1. O5V2 [P41]: r²SCAN+U formation energy -2.3 eV/atom [measured: O5V2 (Pmmn): formation enthalpy = -1551 kJ/mol, or -2.296 eV/atom (powder, 298 K, standard enthalpy quoted from the CRC Handbook)]
2. LiPS2Tm2 [P-3m1]: DFT-r2SCAN density 5.96 g/cm³, energy above competing phases 9 meV/atom